First-principles data

Within DFT-r2SCAN, BaAu$_{5}$In$_{2}$ (space group Immm, no. 71) is found to have a worst-axis resistivity scaling figure of merit ρ$_{0}$ × λ of 20.2 ×10⁻¹⁶ Ω m².
Within DFT-HSE06, PdNF (space group P-1) is found to have a calculated minimum direct band gap of 0.82 eV, a calculated band gap including spin-orbit coupling of 0.58 eV and a calculated minimum direct band gap with spin-orbit coupling of 0.84 eV.
Within DFT-r2SCAN, Sr$_{2}$Au$_{6}$Si (space group Fm$\bar{3}$m, no. 225) is found to have a volume-normalized absorption cross section of a small nanosphere in water (400–700 nm) of 22 μm²/μm³ and a volume-normalized absorption cross section of a small nanosphere in water (700–1350 nm) of 4.6 μm²/μm³.
Within r2SCAN+rVV10, Ba$_{3}$SeS$_{2}$ (space group Immm, no. 71) is found to have a principal component of the electric field gradient at the selenium site of -0.92 ×10²¹ V/m², an asymmetry parameter of the electric field gradient at Se of 0.97, a principal component of the electric field gradient at the sulfur site of 0.29 ×10²¹ V/m², an asymmetry parameter of the electric field gradient at S of 0.55, a modulus of the sulfur nuclear quadrupole coupling e²Qq/h of 0.489 MHz and a highest NQR transition frequency for S of 0.257 MHz.
Tl2CdUS4 (space group P2/m) was studied in r2SCAN+rVV10, where its principal component of the electric field gradient at the cadmium site equals 3.02 ×10²¹ V/m² and its asymmetry parameter of the electric field gradient at Cd equals 0.63.
Mn3In2Cl8 (space group C2/m) was studied in DFT-HSE06, where its size of the largest magnetic moment inside any manganese atomic sphere equals 4.49 μ_B.
NaCaLaCl$_{6}$ (space group P$\bar{3}$1c, no. 163) was studied in r2SCAN+rVV10, where its average Bader charge of Na equals 0.90 e, its average Bader charge of Ca equals 1.59 e, its average Bader charge of La equals 2.13 e and its average Bader charge of Cl equals -0.77 e.
Zr$_{3}$CoB$_{7}$ (space group Cmcm, no. 63) was studied in DFT-r2SCAN, where its d$_{NN}$(B–B) equals 1.76 Å, its nearest-neighbour bond length d(Co–B) equals 2.21 Å and its nearest-neighbour bond length d(Zr–B) equals 2.47 Å.
Within DFT-r2SCAN, TaNb$_{3}$Zn$_{8}$ (space group P3m1, no. 156) is found to have an average QTAIM atomic volume of Ta of 17.5 Å³, an average QTAIM atomic volume of Nb of 16.5 Å³ and an average QTAIM atomic volume of Zn of 13.7 Å³.
Within r2SCAN+rVV10, C$_{2}$H$_{12}$Br$_{4}$HgN$_{2}$O (space group P2$_{1}$/m, no. 11) is found to have an average volume per atom of 13 Å³ per atom. When C2H12Br4HgN2O (P21/m) is measured, the volume is 13.15 Å³/atom (100 K, diffraction).
Within DFT-r2SCAN, Ni2MnS4 (space group Imma) is found to have a principal component of the electric field gradient at the manganese site of 0.43 ×10²¹ V/m², an asymmetry parameter of the electric field gradient at Mn of 0.38, a modulus of the manganese nuclear quadrupole coupling e²Qq/h of 3.39 MHz and a highest NQR transition frequency for Mn of 0.991 MHz.
CsCl-type SrTe (space group Pm-3m) was studied in r2SCAN+rVV10, where its elastic stiffness C11 equals 111 GPa, its elastic stiffness C12 equals 5.0 GPa and its elastic stiffness C44 equals 5.4 GPa.
Ni$_{3}$Pt$_{4}$Al$_{2}$ (space group C2/m, no. 12) was studied in DFT-r2SCAN, where its number of 3d electrons per nickel atom in filled states equals 8.8, its occupied Ni 3d band center relative to the Fermi level equals -1.86 eV, its number of 5d electrons per platinum atom in filled states equals 9.0, its occupied Pt 5d band center relative to the Fermi level equals -3.95 eV, its number of 3p electrons per aluminum atom in filled states equals 2.3 and its occupied Al 3p band center relative to the Fermi level equals -4.71 eV.
Rb$_{3}$Ag$_{2}$HgCl$_{9}$ (space group P$\bar{3}$m1, no. 164) was studied in r2SCAN+rVV10, where its average Bader charge of Rb equals 0.89 e, its average Bader charge of Ag equals 0.83 e, its average Bader charge of Hg equals 0.95 e and its average Bader charge of Cl equals -0.59 e.
Within DFT-r2SCAN, Ag2CuP2O7 (space group C2/c) is found to have a calculated electronic band gap of 1.2 eV.
EuNiIn$_{2}$ (space group Cmcm, no. 63) was studied in DFT-r2SCAN, where its bulk modulus K equals 60 GPa.
Cu$_{3}$Ag (space group P4/nmm, no. 129) was studied in DFT-r2SCAN, where its ħω_p equals 8.33 eV, its v$_{F}$,rms equals 11.1 ×10⁵ m/s, its ρλ equals 8.08 ×10⁻¹⁶ Ω m², its ω$_{p}$,min equals 8.26 eV, its maximum Drude plasma frequency equals 8.46 eV and its product of resistivity and electron mean free path along the most favourable axis equals 7.90 ×10⁻¹⁶ Ω m².
Within DFT-HSE06, Ba$_{2}$LuCmO$_{6}$ (space group Fm$\bar{3}$m, no. 225) is found to have a calculated single-spin-channel band gap of 5.47 eV.
KNaTiF$_{6}$ (space group P312, no. 149) was studied in DFT-HSE06, where its calculated minimum direct band gap equals 7.34 eV and its calculated band gap including spin-orbit coupling equals 7.32 eV.
Na2ZnInF8 (space group P2/m) was studied in DFT-r2SCAN, where its m$_{h}$* (∥ b) equals 11 mₑ and its hole eff. mass (5° from a) equals 48 mₑ.
Within r2SCAN+rVV10, UBa₂K₂S₆ (space group C2/m, monoclinic) is found to have an average Bader charge of K of 0.82 e, an average Bader charge of Ba of 1.47 e, an average Bader charge of U of 2.21 e and an average Bader charge of S of -1.13 e.
Rb$_{2}$TlVI$_{6}$ (space group R$\bar{3}$, no. 148) was studied in r2SCAN+U+rVV10, where its average electron effective mass equals 37.00 mₑ.
CrFeB (space group Ima2, no. 46) was studied in DFT-r2SCAN, where its chromium 3d density of states at the Fermi energy per eV per chromium atom equals 0.45, its iron 3d density of states at the Fermi energy per eV per iron atom equals 0.50 and its boron 2p density of states at the Fermi energy per eV per boron atom equals 0.091.
Within DFT-r2SCAN, Pu$_{2}$Ir$_{3}$Zn (space group R$\bar{3}$m, no. 166) is found to have a nearest-neighbour bond length d(Ir–Zn) of 2.58 Å and a nearest-neighbour bond length d(Pu–Ir) of 2.99 Å.
Within r2SCAN+rVV10, KMo3Te3 (space group P63/m) is found to have an ε$_{2}$ at 3 eV excluding the intraband (Drude) term of 14 and an ε$_{2}$ at 5 eV excluding the intraband (Drude) term of 11.
Mg$_{2}$ZrIr (space group F$\bar{4}$3m, no. 216) was studied in DFT-r2SCAN, where its unscreened plasma energy of the conduction electrons equals 2.86 eV, its energy of the lowest plasmon mode equals 13.50 eV, its solar absorptance α$_{s}$ (opaque) equals 51 %, its daylight transmittance of a 10 nm film equals 15 % and its mean interband ε″ (800–2500 nm) equals 15.
P$_{4}$ON$_{6}$ (space group Pnnm, no. 58) was studied in DFT-r2SCAN, where its average Bader charge of P equals 3.72 e, its average Bader charge of O equals -1.63 e and its average Bader charge of N equals -2.21 e.
Within DFT-r2SCAN, NaAcH$_{2}$F$_{6}$ (space group C2/c, no. 15) is found to have a principal component of the electric field gradient at the hydrogen site of 1.00 ×10²¹ V/m², an asymmetry parameter of the electric field gradient at H of 0.09, a modulus of the hydrogen nuclear quadrupole coupling e²Qq/h of 0.069 MHz and a highest NQR transition frequency for H of 0.054 MHz.
Within DFT-r2SCAN, EuYbSn (space group P6$_{3}$/mmc, no. 194) is found to have a ħω_p of 1.36 eV, a v$_{F}$,rms of 1.58 ×10⁵ m/s, a ρλ of 57.1 ×10⁻¹⁶ Ω m², an ω$_{p}$,min of 1.29 eV, a maximum Drude plasma frequency of 1.48 eV and a product of resistivity and electron mean free path along the most favourable axis of 48.5 ×10⁻¹⁶ Ω m².
(Br5)(AsF6) (space group C2/c) was studied in r2SCAN+rVV10, where its electron effective mass along b equals 5.3 mₑ, its electron mass 2° off the [10$\bar{1}$] direction equals 5.7 mₑ and its electron mass 9° off the [101] direction equals 31 mₑ.
In$_{2}$Nb$_{6}$VCl$_{18}$ (space group R$\bar{3}$, no. 148) was studied in r2SCAN+U, where its bulk modulus K equals 32 GPa.
Within DFT-r2SCAN, Sc$_{4}$Si$_{2}$C (space group C2/m, no. 12) is found to have a formation energy per atom of -0.7 eV/atom.